Simulation summary

At the DFT (PBEsol) level, the (100) surface of CaMgBi (space group I4/mmm) (9.0 Å film) shows an electron work function of 3.7 eV.

According to HSE06 hybrid DFT, the (001) surface of A15 Fe (space group Pm-3n) (7.2 Å film) has an electron work function of 3.6 eV. In experiments on Fe (Im-3m), the work function is 4.67 eV ((001) face).

According to DFT-LDA, a sheet of YCuMnTe₃ (space group Cmcm) (1L) (remark: doubtful) has an electron work function of 4.7 eV.

At the GAM level, a (010)-oriented surface of Ca₃PdCu (space group P2₁/m) (4.2 Å slab) shows an electron work function of 2.6 eV.

According to HSE06 hybrid DFT, a (100)-oriented surface of CoNi (space group Pnma) (8.5 Å slab) has an electron work function of 4.5 eV.

According to DFT-LDA, the (100) surface of Pt2GeSn (space group Pmmn) (4.0 Å film) has an electron work function of 4.9 eV.

At the BEEF-vdW level, a (100)-oriented surface of Ni₃Cu₄ (space group C2/m) (8.2 Å slab) shows an electron work function of 4.9 eV.

According to HSE06 hybrid DFT, the (10-10) surface of Y2ZrRh3 (space group P-3m1) (12.2 Å film) has an electron work function of 2.8 eV.

At the DFT (PBEsol) level, a (001)-oriented surface of Au₆Ag₅Cu (space group Immm) (18.2 Å slab) shows an electron work function of 4.8 eV.

At the DFT (PBEsol) level, a (112̄0)-oriented surface of Mn₃Fe₃Co (space group R3m) (6.1 Å slab) (remark: not the ground state; doubtful) shows an electron work function of 4.1 eV.

According to optB88-vdW, a (110)-oriented surface of CoNiCu (space group P4mm) (6.9 Å slab) has an electron work function of 4.6 eV.

According to HLE17, a (110)-oriented surface of CrNi₄ (space group I4/m) (7.8 Å slab) has an electron work function of 4.9 eV.

At the r2SCAN meta-GGA level, the (100) surface of Hf2TiGa2 (space group P4/mbm) (6.9 Å film) shows an electron work function of 4.0 eV.

At the HSE06 hybrid DFT level, a sheet of GeSbTe₃ (space group P2₁/m) (1L) shows an electron work function of 5.0 eV.

According to DFT (PBEsol), a (010)-oriented surface of ZrTiSiGe (space group Pm) (12.9 Å slab) has an electron work function of 3.8 eV.

At the DFT (PBEsol) level, a (110) film of Y₂ZnIn (≈8 Å thick, In → Cd substitution at the outermost In sites) shows an electron work function of 3.7 eV.

At the DFT-LDA level, a (112̄0)-oriented surface of Mg₄IrPdIn₂ (space group P6̄m2) (6.9 Å slab) shows an electron work function of 3.9 eV.

According to vdW-DF2, the (001) surface of Ag6Al (space group C2/m) (6.3 Å film) (remark: doubtful) has an electron work function of 4.3 eV.

According to HSE03, a (001)-oriented surface of Ti₂TaSi₆ (space group C222) (19.6 Å slab) has an electron work function of 3.8 eV.

According to DFT (PBEsol), a (100)-oriented surface of NiCu₂Si (space group I4̄m2) (5.4 Å slab) has an electron work function of 4.9 eV.

At the r2SCAN meta-GGA level, a (100)-oriented surface of Sc₅Co (space group C2/m) (15.2 Å slab) shows an electron work function of 3.2 eV.

At the r2SCAN meta-GGA level, Zn(In) in a sheet of InSbGeTe₄ (substituted fraction x = 1/4) (remark: doubtful) shows an electron work function of 5.0 eV.

At the DFT (PBEsol) level, a (112̄0)-oriented surface of Hf₃TiBi₂P₂ (space group P3m1) (5.6 Å slab) shows an electron work function of 4.2 eV.

At the v2-sregTM level, the (110) surface of Mg3RhCu2 (space group P4/mmm) (8.9 Å film) shows an electron work function of 4.1 eV.